Computed values

r2SCAN+D4 predicts that indium sulphide (In2S3) (space group R-3c) has a mean atomic volume of 22.1 Å³ per atom. When it is measured, the volume is 21.83 Å³/atom (diffraction).